Benchmark for CsLa2CuSe4 (Cmcm)

Volume: calculated: DFT-PBE 30.81 Å³/atom; r2SCAN+rVV10 29.92 Å³/atom; DFT-HSE06 30.61 Å³/atom; DFT-r2SCAN 30.51 Å³/atom | experiment: 29.83 Å³/atom (diffraction)